DFT results

DFT (r2SCAN) predicts that GeI2 [#92] has an average volume per atom of 39.4 Å³ per atom. In experiments on GeI2 (P-6m2), the volume is 32.94 Å³/atom (diffraction).
r2SCAN+D4 gives SeOBr2 [Pmn21] a lattice energy (E_latt) of 68.6 kJ mol⁻¹ and a crystal lattice energy with the vdW correction omitted of 39.9 kJ mol⁻¹.
r2SCAN+U predicts that VO2 [#38] has a theoretical smallest direct gap of 0.72 eV.
DFT (r2SCAN) predicts that Fe5Mn4Mg2Ge9 [#35] has an E_f of -0.07 eV/atom.
DFT (r2SCAN) gives chromite (Cr2FeO4) an average volume per atom of 10.4 Å³ per atom. When it is measured, the volume is 10.50 Å³/atom (diffraction).
DFT (r2SCAN) gives MoBO4 [I41/amd] an average volume per atom of 8.8 Å³ per atom.
hybrid DFT (HSE06) gives GaCr5 [#12] a theoretical energy band gap of 0.39 eV.
DFT (r2SCAN) gives RhCr [#194] a magnetic moment of 0.00 μB per atom.
DFT (r2SCAN) predicts that AuY2 [#62] has an average volume per atom of 26.4 Å³ per atom. As measured, it has a volume of 26.05 Å³/atom (293 K, diffraction).
DFT (r2SCAN) predicts that Cu2Ag3F7 [#65] has a theoretical smallest direct gap of 1.09 eV.
hybrid DFT (HSE06) gives PdGeS3 [C2/m] a theoretical energy band gap of 2.22 eV.
hybrid DFT (HSE06) gives Ba3In2P4 [C2/c] a theoretical smallest direct gap of 1.84 eV and a ρ of 4.68 g/cm3.
r2SCAN+U predicts that PtMn2CaO6 [#65] has an E_f of -1.96 eV/atom.
r2SCAN+rVV10 predicts that VCr2AlO6 [#146] has a theoretical energy band gap of 0.90 eV.
DFT-PBE gives AlLi5S4 [#121] an E_f of -1.26 eV/atom.
DFT (r2SCAN) gives Cs2SnAs2 [Ibam] a magnetic moment of 0.00 μB per atom.